Calculated properties

Within DFT (PBEsol), iron replacing ruthenium in MgRuSn4 intermetallic (I4/mcm, no. 140) (1 in 4) is found to have a spin polarisation near the Fermi level of 7.48 %, a net spin moment of the cell of 0.413 μB and a largest spin moment on one atom of 0.635 μB.

Cu substituting for Mn in MnBi2Te4 (R-3m) (1 in 4) was studied in PBE+D3(BJ), where its lattice constant a equals 4.251 Å, its lattice constant c equals 40.15 Å, its mean distance from the doped site to its 6 nearest neighbours equals 2.821 Å and its change in volume per atom equals -1.844 %.

A neutral Al-on-Pt antisite in B20 AlPt (P213) (32-atom cell) was studied in DFT (r2SCAN), where its density of states within about 0.4 eV of the Fermi level equals 0.163 states/eV per atom.

GaSBr (Pmmn, no. 59) was studied in PBE+D3(BJ), where its lattice constant a equals 3.550 Å, its lattice constant b equals 5.041 Å and its lattice constant c equals 7.710 Å.

KRb3Hg2O4 (Amm2) was studied in DFT (PBE), where its volume equals 25.1 Å³/atom.

zinc-blende CdTe (F-43m) was studied in hybrid DFT (HSE06), where its computed band gap equals 1.41 eV. Experimentally, it has a band gap of 1.45 eV (bulk).

The (10-10) facet of PtCuSn2 intermetallic (P-3m1, no. 164) (3.5 Å film) was studied in DFT (PBE) (remark: doubtful: it includes the strain energy of another functional's geometry), where its surface energy equals 0.79 J/m2.

Within SCAN, Co2Al3 intermetallic (C2/m, no. 12) is found to have a density of states within about 0.4 eV of the Fermi level of 0.477 states/eV per atom.

Hf3SeS5 (P31m, no. 157) was studied in PBE+D3(BJ), where its static permittivity equals 31.8.

AgAl intermetallic (R-3m, no. 166) was studied in DFT (PBEsol), where its density of states within about 0.2 eV of the Fermi level equals 0.295 states/eV per atom.

Within PET-OMat-S (machine-learned potential), Ta4WC5 (tantalum tungsten carbide) (Immm, no. 71) (remark: without LO-TO splitting) is found to have a top optical phonon of 638 cm-1.

A 2D form of indium monotelluride (InTe) (P63/mmc, no. 194) (3 layers) was studied in hybrid DFT (HSE06), where its computed smallest direct gap equals 1.375 eV. Experimentally, InTe (P63/mmc) has a band gap of 1.8 eV (film, 2 layers, scanning tunnelling spectroscopy).

Within hybrid DFT (HSE06), the (11-20) facet of InGaAs2 (indium gallium arsenide) (P3m1, no. 156) (8.3 Å film) is found to have an ionization energy of 5.50 eV.

Within DFT (PBE), the (010) surface of CdZnSb3I (Cc) (15.0 Å film) (remark: doubtful: it includes the strain energy of another functional's geometry) is found to have a surface energy of 0.51 J/m2.

Hg2PBr (R3m) was studied in PBE+D3(BJ), where its lattice constant a equals 4.334 Å, its lattice constant c equals 22.00 Å, its density equals 7.130 g/cm³, its mean distance to the nearest neighbour equals 2.578 Å and its mean spacing of the layers equals 7.332 Å.

Within WC, WIrO4 (P-421m) is found to have a density of states within about 0.4 eV of the Fermi level of 0.463 states/eV per atom.

Within DFT (PBEsol), vanadium replacing titanium in LuScTi2O7 (lutetium scandium titanium oxide) (C2, no. 5) (25% V) is found to have a net spin moment of the cell of 1 μB and a largest spin moment on one atom of 0.837 μB.

TaNb2W4Al intermetallic (P4/mmm, no. 123) was studied in DFT (PBE), where its density of states within about 0.4 eV of the Fermi level equals 0.869 states/eV per atom.

NaLiH2 (sodium lithium hydride) (P4/mmm, no. 123) was studied in PET-OMAD-S (machine-learned potential), where its bulk modulus equals 36 GPa.

the (0 0 1) ReSTe surface (F-43m, no. 216) (5.1 Å film) was studied in DFT (PBE), where its mean distance to the nearest neighbour equals 2.465 Å, its distance between the film's outermost nuclei equals 3.381 Å and its shortest distance between two atoms equals 2.312 Å.

Within DFT (PBEsol), the (1 0 0) α-cristobalite silica surface (10.0 Å film) is found to have an ionization energy of 7.52 eV. In experiments on SiO2 (amorphous), the ionisation energy is 9.4 eV.

A neutral native tellurium interstitial in lithium gallium telluride (LiGaTe2) (P-4m2, no. 115) (32-atom cell, from the pure elements) was studied in MACE-MPA-0 (machine-learned potential), where its defect formation energy equals 1.03 eV.

Within revPBE, La2InGaO6 (R-3) is found to have a hole mass (harmonic mean over directions) of 1.775 m_e and a highest zone-centre vibration of the computed cell of 611.9 cm⁻¹.

Within DFT (PBE), the (001) surface of Mg4ZnO5 (Immm) (7.5 Å film) is found to have a surface energy of 2.17 J/m2.